SrO2 [I4/mmm] by DFT (PBEsol) → orientationally averaged effective hole mass (harmonic average) 2.318 m0
WSeS [P-6m2], 2 + 2 superlattice by rev-vdW-DF2 → orientationally averaged effective hole mass (harmonic average) 0.748 m0
LaTaO4 [C2/c] by SCAN (remark: doubtful) → orientationally averaged effective hole mass (harmonic average) 2.056 m0
YNbO4 [P2/c] by RPBE → orientationally averaged effective hole mass (harmonic average) 1.775 m0
InMgSiN3 [Cc] by r2SCAN+D4 → orientationally averaged effective hole mass (harmonic average) 1.018 m0
CdMg3Se2S2 [Pm], 2 + 2 superlattice by r2SCAN meta-GGA → orientationally averaged effective hole mass (harmonic average) 0.708 m0
WMoSeSTe2 [P3m1], 1 + 1 superlattice by rev-vdW-DF2 → orientationally averaged effective hole mass (harmonic average) 1.101 m0
ordered Mg0.5Zn0.5Se [Pmc2_1], 3 + 3 superlattice by BLYP+D3 → orientationally averaged effective hole mass (harmonic average) 0.434 m0
Ba2ZrTiO6 [P4/mmm], 2 + 2 superlattice by PBE+U (remark: doubtful) → orientationally averaged effective hole mass (harmonic average) 1.422 m0
WMoSe2S2 [P-6m2], 4 + 4 superlattice by GFN1-xTB (tight binding) → orientationally averaged effective hole mass (harmonic average) 0.754 m0, G_VRH 31.36 GPa, Young's modulus (Voigt–Reuss–Hill average) 78.96 GPa, stiffness matrix element C11 165.7 GPa, stiffness matrix element C12 31.72 GPa, stiffness matrix element C13 12.18 GPa
WTeO6 [R32], 2 + 2 superlattice by r2SCAN meta-GGA → orientationally averaged effective hole mass (harmonic average) 4.114 m0
ordered BeI0.5Br1.5 [Cm] by DFT-LDA → orientationally averaged effective hole mass (harmonic average) 2.563 m0
AlGaP2O8 [C2], 2 + 2 superlattice by DFT (PBE) → orientationally averaged effective hole mass (harmonic average) 2.946 m0
Ge2SnSiO8 [P1], 1 + 1 superlattice by DFT (PBEsol) → orientationally averaged effective hole mass (harmonic average) 3.282 m0
ZrBr2Cl2 [P-1], 1 + 1 superlattice by DFT-LDA (remark: doubtful) → orientationally averaged effective hole mass (harmonic average) 1.180 m0
CsCaYTe3 [Cmcm] by DFT (PBE) → orientationally averaged effective hole mass (harmonic average) 0.994 m0
CsKSn2I6 [P4/mmm], 1 + 1 superlattice by revPBE+D3(BJ) → orientationally averaged effective hole mass (harmonic average) 0.054 m0
ordered Al0.5Ga0.5P [P-4m2], 2 + 2 superlattice by DFT (PBE) → orientationally averaged effective hole mass (harmonic average) 0.272 m0
BiScO3 [P6_3/mmc] by DFT (PBE) → orientationally averaged effective hole mass (harmonic average) 1.591 m0
Sr2ZrTiO6 [P4/mmm], 1 + 1 superlattice by DFT (PBE) → orientationally averaged effective hole mass (harmonic average) 1.348 m0
Al2B2N2AsP [P3m1], 1 + 1 superlattice by DFT (PBEsol) → orientationally averaged effective hole mass (harmonic average) 0.320 m0
LaTeCl [Pnma] by DFT (PBE) → orientationally averaged effective hole mass (harmonic average) 0.623 m0
Sc2TaNbO8 [Pmmm], 1 + 1 superlattice by DFT (PBE) → orientationally averaged effective hole mass (harmonic average) 2.209 m0
Sc2AlGaN4 [P2/m], 2 + 2 superlattice by DFT (PBEsol) → orientationally averaged effective hole mass (harmonic average) 0.416 m0
SnGeSeTe [Pmc2_1] by rev-vdW-DF2 → orientationally averaged effective hole mass (harmonic average) 0.304 m0
Cu2InGaO4 [P-3m1], 1 + 1 superlattice by DFT-LDA (remark: doubtful) → orientationally averaged effective hole mass (harmonic average) 2.395 m0
PbHgSe2 [P3m1] by DFT (PBE) → orientationally averaged effective hole mass (harmonic average) 0.487 m0
hexagonal InGaO3 by WC → orientationally averaged effective hole mass (harmonic average) 1.535 m0
2H delafossite CuAlO2 by PW91 (remark: doubtful) → orientationally averaged effective hole mass (harmonic average) 4.792 m0 [expt.: CuAlO2 (delafossite 3R, R-3m): hole mass = 0.9 m_e (single crystal, in the basal plane, 300 K, ARPES)]
ScYInGaN4 [R-3m], 2 + 2 superlattice by DFT (PBEsol) → orientationally averaged effective hole mass (harmonic average) 0.509 m0
Th2N2BrCl [P4mm], 1 + 1 superlattice by DFT (PBEsol) → orientationally averaged effective hole mass (harmonic average) 1.093 m0, G_VRH 42.96 GPa, Young's modulus (Voigt–Reuss–Hill average) 108.5 GPa, maximum zone-centre phonon frequency ω_max of the modelled cell 561.0 cm⁻¹, Poisson's ratio (Voigt–Reuss–Hill average) 0.263, polycrystalline longitudinal sound velocity 3.953 km s⁻¹
cubic BaTiO3 [Pm-3m] by DFT (PBE) (remark: doubtful) → orientationally averaged effective hole mass (harmonic average) 1.139 m0